A sheet of MoSe2 (+0.5% biaxial strain in its plane) was studied in revPBE, where its energy relative to the unstrained structure equals 0.606 meV atom⁻¹ and its mean in-plane stress (σ_xx + σ_yy)/2 (negative in compression) equals 0.580 N/m. WMoS2Te2 [P-6m2] (+1% uniaxial strain along [0001]) was studied in LDA, where its energy relative to the unstrained structure equals 0.264 meV atom⁻¹ and its uniaxial stress σ (positive in tension) equals 0.506 GPa. Within LDA, a 2D form of ZrSnTe₄ is found to have a ΔE_f of -0.4 eV atom⁻¹. orthorhombic HfWO₅ [Pmn2₁, #31] was studied in PBE (remark: doubtful: it includes the strain energy of another functional's geometry), where its ΔE_f equals -2.6 eV atom⁻¹. Within LDA, a 2D form of Sb₂Se₂Te is found to have an a of 4.048 Å, a mean distance to the closest neighbouring atom of 2.872 Å and a vertical distance between the top and bottom atoms of 6.890 Å. Within PBEsol, a 2D form of MoReS₄ (-0.5% uniaxial strain along a shortest lattice vector) is found to have an a of 3.069 Å, a cell parameter along the b axis of 5.466 Å, a mean distance to the closest neighbouring atom of 2.377 Å, a vertical distance between the top and bottom atoms of 3.300 Å, a shortest bond length from Re to its first coordination sphere of 2.362 Å and a maximum first-shell bond length around rhenium of 2.392 Å. TiGeO4 [P-421m] was studied in PBE, where its lowest optical phonon frequency at Γ (imaginary shown as negative) equals 20.20 cm⁻¹, its direction-averaged optical dielectric constant equals 6.252 and its long-wavelength index of refraction (isotropic average) equals 2.500. tetragonal ordered Hf₀.₅Zr₀.₅O₂ [I-4m2, #119] was studied in rev-vdW-DF2, where its lowest optical phonon frequency at Γ (imaginary shown as negative) equals 119.7 cm⁻¹. Within PBE, tetragonal Li₂SrNb₂O₇ [I4/mmm, #139] (-2% biaxial strain in the (001) plane) is found to have an orientationally averaged effective hole mass (harmonic average) of 1.762 mₑ, an energy relative to the unstrained structure of 9.831 meV atom⁻¹ and an average in-plane stress (σ_xx + σ_yy)/2 (tensile > 0) of -6.577 GPa. Within optB88-vdW, trigonal HfZrTiTe₆ [P3m1, #156] (+1.5% biaxial strain in the (0001) plane) is found to have a cell volume per atom of 31 Å3/atom. Zn3PAs [Cmme] was studied in PET-MAD-S 1.6 (machine-learned potential), where its cell volume per atom equals 19 Å3/atom. trigonal ordered CuCl₀.₅Br₀.₅ [P3m1, #156] was studied in GFN1-xTB (tight binding), where its orientationally averaged effective hole mass (harmonic average) equals 3.660 mₑ. Within LDA, rhombohedral Sb [R-3m] (at 6 GPa) (remark: doubtful) is found to have a density of electronic states g(E) within roughly 0.2 eV on either side of the Fermi level of 0.143 states/eV per atom. Within r2SCAN+rVV10, hexagonal ScPbAsBr₂ [P-6m2, #187] is found to have a theoretical density of 4.233 g/cm3, a mean distance to the closest neighbouring atom of 2.863 Å, an a of 4.348 Å, a unit-cell edge length c of 11.66 Å and a mean As-site bond distance (CN = 3) of 2.511 Å. rhombohedral RuRhCo₂ [R-3m, #166] was studied in MACE-MPA-0 (machine-learned potential), where its incompressibility equals 231 GPa. orthorhombic LiSb₂ [Cmcm, #63] (-0.75% biaxial strain in the (100) plane) was studied in PBEsol, where its calculated energy gap equals 0.0 eV. Within PBE, tetragonal ScTaO₄ [I-4m2, #119] is found to have an incompressibility of 167 GPa. Ba2H3NO6 [P-62m] (+2% uniaxial strain along [0001]) was studied in PBEsol, where its calculated energy gap equals 2.6 eV. PtTiN2 [R-3m] was studied in SevenNet-l3i5 (machine-learned potential) (remark: doubtful: it relaxed to a cell whose proportions differ from the given one's by over 8%), where its cell volume per atom equals 11 Å3/atom. Within PET-OMat-S (machine-learned potential), monoclinic ordered W₀.₇₅Mo₀.₂₅Si₂ [P2/m, #10] (+2.4% uniaxial strain along [001], other dimensions held) is found to have an energy relative to the unstrained structure of 9.831 meV atom⁻¹ and a uniaxial stress σ (positive in tension) of 9.394 GPa. Pb4SSe3 [Imm2] was studied in HSE06, where its calculated energy gap equals 1.6 eV. In the lab, PVO4 (Cmcm) shows an ordered moment of 0.8 μB (for V, 2 K, neutron powder diffraction). Within PBE+U, orthorhombic PVO₄ [Cmcm, #63] is found to have a largest atomic spin magnetic moment of 1.910 Bohr magnetons. A 2D form of TeMoO₆ was studied in HSEsol, where its calculated energy gap equals 1.1 eV. monoclinic ScTaCl₈ [P2, #3] (+6.75% shear strain between [010] and [100]) was studied in GLLB-SC (remark: doubtful), where its orientationally averaged effective hole mass (harmonic average) equals 2.283 mₑ.